DFT results

1. Cu2Ga2STe3 [C2], +5.4% shear strain between [100] and [010]: BLYP+U energy relative to the unstrained cell 7.939 meV/atom, shear stress 1.696 GPa
2. triclinic PbGeSi [P-1]: WC density of states within about 0.4 eV of the Fermi level 0.144 states/eV per atom
3. hexagonal SrLiBi [P-6m2]: HISS+SOC (remark: doubtful: the gap is so narrow that the bands may be crossed or inverted) calculated band gap 0.12 eV
4. monoclinic Bi2TeSe2 [C2/m]: LDA (remark: doubtful: it includes the strain energy of another functional's geometry) energy of mixing from Bi2Te3 and Bi2Se3 in the R-3m structure -6.292 meV/atom
5. tetragonal CaRuO4 [I4_1/a], +1% (001) biaxial strain, out-of-plane dimension fixed: optB88-vdW largest spin moment on one atom 0.965 μB
6. monoclinic zinc metavanadate [C2], +0.75% isotropic strain within the (100) plane: PBEsol static dielectric constant 12.5; vs lab value: unstrained ZnV2O6 (C2/m): static permittivity = 14.6 (polycrystal, microwave dielectric measurement)
7. tetragonal Ba2IrO4 [I4/mmm]: r2SCAN lattice constant a 4.011 Å, lattice constant c 13.35 Å, density 8.208 g/cm³, mean distance to the nearest neighbour 2.213 Å, shortest distance from Ba to its first shell of neighbours 2.679 Å, longest distance from Ba to its first shell of neighbours 2.838 Å; vs lab value: a = 4.03, c = 13.333 Å (K2NiF4-type layered perovskite, tetragonal)
8. HgPb2ZnTe4 [C2/m]: r2SCAN density of states within about 0.2 eV of the Fermi level 0.183 states/eV per atom
9. Ba2HFI2 [P-4m2]: r2SCAN+rVV10 volume 28.4 Å³/atom
10. tetragonal NaLiSe [P4/nmm]: LDA mean electron effective mass 0.23 m_e
11. orthorhombic Ca4Bi6O13 [Amm2], P = 20 GPa: r2SCAN volume 13.6 Å³/atom
12. tetragonal CdZnPb2As4 [I-4], in the MgZnPb2As4 lattice: HSE06 density of states within about 0.2 eV of the Fermi level 0.014 states/eV per atom
13. rhombohedral In7P5Sb2 [R3m]: PBEsol (remark: without LO-TO splitting) highest zone-center phonon frequency 313 cm-1
14. cubic Pd4AlGa3 [Im-3m]: r2SCAN calculated band gap 0.00 eV
15. trigonal HfSSe [P3m1], P = 6 GPa: PET-OMat-S+D3(BJ) (machine-learned potential) (remark: without LO-TO splitting) highest zone-center phonon frequency 353 cm-1
16. rhombohedral Zr4Pt3NiGe4 [R3m]: PBEsol elastic constant C13 103.7 GPa, elastic constant C33 262.7 GPa, elastic constant C44 64.27 GPa, Poisson's ratio (Hill average) 0.310, longitudinal speed of sound in a polycrystal 5.042 km/s, transverse speed of sound in a polycrystal 2.644 km/s